## C22H18O2 (P-1, No. 2), under an applied pressure of 1 GPa
CHGNet 0.3.0+D3(BJ) (machine-learned potential) results
remark: doubtful: it relaxed to a cell whose proportions differ from the given one's by over 8%; without LO-TO splitting
maximum zone-center phonon frequency (no LO-TO splitting): 3148 cm^-1

## MgZrIrAl (F-43m)
HSEsol results
average volume per atom: 16.1 A^3/atom

## Cu2ZnGeS4 (P-42m)
r2SCAN meta-GGA results
average volume per atom: 18.5 A^3/atom

## RhCu2Al4 (Cmmm)
MACE-MPA-0 (machine-learned potential) results
average volume per atom: 14.5 A^3/atom

## MgIn2SnN4 (I-42m, No. 121), using the MgIn2GeN4 cell parameters
r2SCAN meta-GGA results
bulk modulus: 192 GPa

## MnFe2Co4Pt2 (P3m1, No. 156)
r2SCAN meta-GGA results
electronic density of states near the Fermi level (within about 0.2 eV): 0.757 states/eV per atom
spin polarization near the Fermi level: -57.64 %
maximum spin magnetic moment on a single atom: 3.264 μ_B

## NiAs-type NbS (P63/mmc, No. 194)
MS2 results
electronic density of states near the Fermi level (within about 0.2 eV): 0.672 states/eV per atom
average vF: 5.416 10⁵ m/s

## MgZrRuRh (P-43m, No. 215)
rev-vdW-DF2 results
electronic density of states near the Fermi level (within about 0.4 eV): 0.483 states/eV per atom

## MgGe2O5 (P-1, No. 2)
SCAN results
calculated energy band gap: 3.33 eV

## Mo3Al2 (P4/mbm, No. 127)
DFT (PBEsol) results
electronic density of states near the Fermi level (within about 0.2 eV): 0.835 states/eV per atom

## Lu4CO3 (Cmmm, No. 65), -4.5% biaxial strain parallel to (001)
r2SCAN meta-GGA results
electronic density of states near the Fermi level (within about 0.2 eV): 0.228 states/eV per atom
average of the two in-plane principal stresses (tension taken as positive): -18.71 GPa

## TiO (P-62m, No. 189), +0.75% biaxial strain parallel to (0001)
r2SCAN meta-GGA results
electronic density of states near the Fermi level (within about 0.2 eV): 0.113 states/eV per atom
energy relative to the unstrained structure: 1.742 meV per atom
average of the two in-plane principal stresses (tension taken as positive): 3.404 GPa

## Sr2LuFeO6 (Fm-3m, No. 225), -1% biaxial strain parallel to (001)
MACE-MPA-0 (machine-learned potential) results
remark: not the ground state
energy relative to the unstrained structure: 2.030 meV per atom
average of the two in-plane principal stresses (tension taken as positive): -2.500 GPa

## ScTi2CrO6 (R3, No. 146)
WC results
remark: doubtful
magnetic moment: 0.11 μB per atom

## stannite Cu2CdSiTe4 (I-42m)
TASK results
effective mass of electrons: 0.24 m_e

## Zr5Se6Te4 (P-3m1), +1% biaxial strain in the (0001) plane
SCAN+rVV10 results
electronic density of states near the Fermi level (within about 0.4 eV): 0.241 states/eV per atom

## Fe2Co2Pd3 (R3m, No. 160), +2.4% biaxial strain parallel to (0001)
r2SCAN meta-GGA results
average volume per atom: 13.7 A^3/atom

## TaPtSi (F-43m, No. 216)
MS-B86bl results
electronic density of states near the Fermi level (within about 0.2 eV): 1.202 states/eV per atom
average vF: 2.681 10⁵ m/s
E − E(Pnma): 418.8 meV per atom

## FeGa3 (P42/mnm, No. 136), under +6.75% shear between [100] and [001]
DFT-LDA results
directional harmonic mean hole mass ⟨1/mh*⟩⁻¹: 0.667 m_e

## PbCrF6 (R-3, No. 148)
PET-OMat-S (machine-learned potential) results
C44: 13.55 GPa
polycrystalline Poisson's ratio ν (Hill average): 0.113
longitudinal wave speed cL in a polycrystal: 2.277 km/s
speed of sound (shear waves, polycrystal): 1.504 km/s
θD from the mean sound velocity: 188.0 K

## cubic LaInO3
HSE06 hybrid DFT results
average volume per atom: 14.1 A^3/atom
lab value: LaInO3 (Pnma): volume 13.97 Å³/atom (295 K, diffraction)

## La4PSe3 (I4/mmm, No. 139), +2.25% biaxial strain parallel to (001)
optPBE-vdW results
electronic density of states near the Fermi level (within about 0.2 eV): 0.581 states/eV per atom

## Al7As4Sb3 (R3), +2.4% uniaxial strain along [0001], other dimensions held
HSE06 hybrid DFT results
average nearest-neighbor distance: 2.524 Å
min. Sb–1NN distance: 2.650 Å
maximum first-shell Sb–neighbour separation r_max: 2.689 Å

## R-Nb2O5 (C2/m), -1.5% biaxial strain in the (100) plane
DFT-LDA results
calculated energy band gap: 2.13 eV
lab value: unstrained Nb2O5 (orthorhombic, Pbam): band gap 3.5 eV